Crystal & Symmetry & Case & Theory & Remark & Result & measured \\
\hline
tantalum dioxyfluoride & P4/mmm & under uniaxial strain of -3.6% in the [001] direction, other dimensions fixed & DFT (PBEsol) & - & calculated band gap 1.48 eV & unstrained TaO2F (Pm-3m): optical gap 4.1 eV (powder, diffuse reflectance) \\
SrAl2HfO6 & Imm2 & - & DFT (PBE) & - & calculated minimum direct band gap 4.091 eV & - \\
MgZn5O6 & P-4m2 & - & SevenNet-l3i5 (machine-learned potential) & - & ΔHf -1.63 eV/atom & - \\
InGaN2 & Pmn2_1 & - & GLLB-SC & - & directionally averaged hole effective mass (harmonic mean) 0.255 m0 & - \\
TbYAl4 & P6/mmm & -2.4% biaxial strain in the (11-20) plane & DFT (PBEsol) & - & DOS within ~0.2 eV of EF 1.524 states/eV per atom; near-EF spin polarization -73.55 %; highest spin moment of any atom 5.970 Bohr magnetons; strain energy per atom 11.63 meV per atom; mean biaxial stress (tension positive) -4.383 GPa & - \\
GaAl3P2Sb2 & P-4m2 & - & r2SCAN+D3(BJ) & - & vt (polycrystal) 3.228 km s⁻¹; elastic Debye temperature θD 369.7 K & - \\
As4S4TeSe & Imm2 & +3% uniaxial deformation along [100] & rev-vdW-DF2 & - & strain energy per atom 4.810 meV per atom; σ (uniaxial, tension positive) 1.862 GPa & - \\
PtCoO2 & R-3m & -2.25% biaxial strain in (0001), no Poisson relaxation & optB88-vdW & - & calculated band gap 0.00 eV & unstrained PtCoO2 (delafossite 3R, R-3m): band gap 0 eV (metallic, no gap) \\
Pd3AgSn & R3m & - & DFT (PBE) & - & elastic Debye temperature θD 186.6 K & - \\
B11 TiCu & - & at 12 gigapascals & DFT (PBE) & - & DOS within ~0.2 eV of EF 0.558 states/eV per atom; ⟨vF⟩ 4.036 10⁵ m/s & - \\
Hf3ZrO8 & Amm2 & - & LDA (VWN) & - & calculated band gap 4.22 eV & - \\
MoSeTe & - & 2D sheet, uniaxial strain εyy = +0.75%, y in-plane and ⊥ shortest lattice vector & revPBE & doubtful & electron affinity χ 4.22 eV & - \\
HfTiVN3 & P3m1 & biaxially strained by -0.8% in the (11-20) plane & DFT (PBE) & doubtful & DOS within ~0.2 eV of EF 0.509 states/eV per atom; strain energy per atom 2.176 meV per atom; mean biaxial stress (tension positive) -4.345 GPa & - \\
gallium(II) sulfide & F-43m & - & PBE+D3(BJ) & - & crystallographic density Dx 3.401 g/cm3; mean nearest-neighbour distance 2.527 Å; unit-cell edge length a 5.836 Å; shortest distance between gallium and a neighbouring atom 2.527 Å & GaS (hexagonal, P63/mmc): density 3.75 g/cm³ \\
molybdenum ditelluride & Pa-3 & - & DFT (PBEsol) & - & magnetic moment per atom 0.67 μB/atom & - \\
MgZnO2 & P3m1 & biaxially strained by +1% in the (10-10) plane & GLLB-SC & - & me* 0.33 m0 & - \\